Computed values

| Formula | Symmetry | Case | Functional | Result | measured |
|---|---|---|---|---|---|
| orthorhombic CoInPd4 | Cmmm, no. 65 | on the lattice of AuPd4In | PBEsol | average DOS within approximately ±0.2 eV of the Fermi level 0.978 states/eV per atom; spin polarization around the Fermi energy -61.03 %; Voigt–Reuss–Hill shear modulus 41.85 GPa; aggregate Young's modulus Y (VRH) 112.9 GPa; maximum site-projected spin moment 1.948 Bohr magnetons; ν_VRH 0.349 | - |
| tetragonal FeMnSe2 | P-4m2, no. 115 | +1.5% uniaxial strain along [001] | r2SCAN+D3(BJ) | average DOS within approximately ±0.2 eV of the Fermi level 0.472 states/eV per atom; ⟨v_F⟩ 3.606 10⁵ m/s; spin polarization around the Fermi energy 0.30 %; maximum site-projected spin moment 2.771 Bohr magnetons; energy difference ΔE with respect to the unstrained lattice 0.502 meV per atom; uniaxial normal stress (compression negative) 0.595 GPa | - |
| tetragonal Ge2MoV2 | P4/mbm, no. 127 | - | AM05 | average DOS within approximately ±0.2 eV of the Fermi level 0.952 states/eV per atom | - |
| rhombohedral AlCCr2 | R3m, no. 160 | - | PBEsol | average DOS within approximately ±0.2 eV of the Fermi level 0.844 states/eV per atom; ⟨v_F⟩ 2.520 10⁵ m/s; Voigt–Reuss–Hill shear modulus 142.9 GPa; aggregate Young's modulus Y (VRH) 346.8 GPa; C11 394.5 GPa; C12 88.95 GPa | AlCCr2 (211 MAX phase, P63/mmc): Young's modulus 288 GPa; AlCCr2 (P63/mmc): shear modulus 105 GPa (polycrystal, ultrasonic speeds of sound) |
| MnAl4 | I4/m | - | BLYP | average DOS within approximately ±0.2 eV of the Fermi level 0.500 states/eV per atom; spin polarization around the Fermi energy -26.01 %; maximum site-projected spin moment 1.436 Bohr magnetons | - |
| trigonal Co3In2 | P-3m1, no. 164 | - | HSE06 | average DOS within approximately ±0.2 eV of the Fermi level 0.302 states/eV per atom; spin polarization around the Fermi energy -33.07 %; maximum site-projected spin moment 2.071 Bohr magnetons | - |
| NaBe4Sb3 | R-3m | - | SCAN | average DOS within approximately ±0.2 eV of the Fermi level 0.099 states/eV per atom | - |
| rhombohedral In4NSb3 | R3m, no. 160 | at 4.5 GPa | r²SCAN | average DOS within approximately ±0.2 eV of the Fermi level 0.154 states/eV per atom | - |